Calculated properties

## Hf3PdCoCuAl3 (P-6)
r²SCAN results
volume per atom: 16.1 Å³/atom

## ordered Cd0.6Zn0.4S0.2Te0.8 (Cm), under 2 GPa
PET-OMat-S (machine-learned potential) results
volume per atom: 29.9 Å³/atom

## HfTi5Ga2O2 (Amm2)
MACE-MPA-0 (machine-learned potential) results
volume per atom: 14.1 Å³/atom

## NbNi2 (Fd-3m), biaxial ε_∥ = +1.6%, (001) plane
r²SCAN results
volume per atom: 12.9 Å³/atom

## NbTiCo10 (R-3)
GGA-PBEsol results
volume per atom: 11.2 Å³/atom

## Ga2S2Te (I41md), +1% uniaxial strain along [100]
GGA-PBEsol results
volume per atom: 25.3 Å³/atom

## CaPbTl2Se2I2 (R3m)
rev-vdW-DF2 results
volume per atom: 34.5 Å³/atom

## LiCrO2 (C2/m)
GGA-PBEsol results
volume per atom: 8.5 Å³/atom
lab value: LiCrO2 (R-3m): volume 8.76 Å³/atom (diffraction)